Al2 C1 S1 (P-4m2, no. 115) (at 6 GPa) was studied in QSGW, where its calculated VBM–CBM gap equals 1.75 eV.
As3 Ga1 In3 Sb1 (Amm2, no. 38) was studied in SOGGA11 (remark: without LO-TO splitting), where its ω_max(Γ) equals 257 cm⁻¹.
Within DFT-PBEsol, Ca6SnPbNF (F-43m) is found to have a bulk elastic modulus of 48 GPa.
Mo2CuRh intermetallic (Pmm2, no. 25) was studied in vdW-DF2 (remark: doubtful: it includes the strain energy of another functional's geometry), where its ΔEf equals 0.16 eV per atom.
W2ZnSe4 (Fd-3m) was studied in DFT-PBEsol (remark: without LO-TO splitting), where its ω_max(Γ) equals 271 cm⁻¹.
Within BEEF-vdW, MnRh2Ga intermetallic (Fm-3m, no. 225) is found to have a mean atomic volume of 14.1 Å^3/atom.
HfW3 intermetallic (P4/mmm, no. 123) was studied in DFT-PBEsol, where its bulk elastic modulus equals 252 GPa.
In the lab, unstrained KZrF5 (P-1) shows a volume of 13.64 Å³/atom (293 K, diffraction). potassium zirconium fluoride (KZrF5) (Immm, no. 71) (-0.5% biaxial strain in the (001) plane) was studied in DFT-PBEsol, where its mean atomic volume equals 20.1 Å^3/atom.
Within DFT-PBEsol, Co3AlGa2 (P-3m1) is found to have a bulk elastic modulus of 200 GPa.
InAlB2SbP3 (Pmm2) was studied in PET-MAD-S 1.6 (machine-learned potential), where its ΔEf equals -0.04 eV per atom.
Within DFT-r2SCAN, Ga1 In1 S1 Se2 (Cc, no. 9) is found to have a ΔEf of -0.72 eV per atom.
Within LAK, B1 Ba2 I1 N2 (R-3m, no. 166) is found to have a mean atomic volume of 27.9 Å^3/atom.
Zr3Zn (Pm-3m) was studied in DFT-HSE06, where its VRH Poisson's ratio equals 0.280, its longitudinal wave speed cL in a polycrystal equals 4.860 km s⁻¹, its transverse acoustic velocity vT in polycrystalline form equals 2.686 km s⁻¹ and its θD from the mean sound velocity equals 324.9 K.
Within DFT-r2SCAN, Ba2 O4 Si1 (I4/mmm, no. 139) is found to have a calculated VBM–CBM gap of 3.41 eV.
Within MACE-MPA-0 (machine-learned potential), Ti4C3N (Cmmm) is found to have a mean atomic volume of 10.0 Å^3/atom.
Ti2Ru2C3N (Cmmm) (on the lattice of Ti2Nb2C3N) was studied in DFT-PBEsol, where its density of electronic states g(E) within roughly 0.2 eV on either side of the Fermi level equals 0.665 states/eV per atom.